Simulation summary

At the LDA+SOC level, MnAlGe (manganese aluminum germanide) (space group I4mm) shows a theoretical bandgap of 0.28 eV. When MnAlGe (P4/nmm) is measured, the band gap is 0 eV (metallic, no gap).

At the rVV10 level, WZrS$_2$Se$_2$ (space group P3m1) shows a softest optical mode frequency at q = 0 (negative if unstable) of 19.67 1/cm.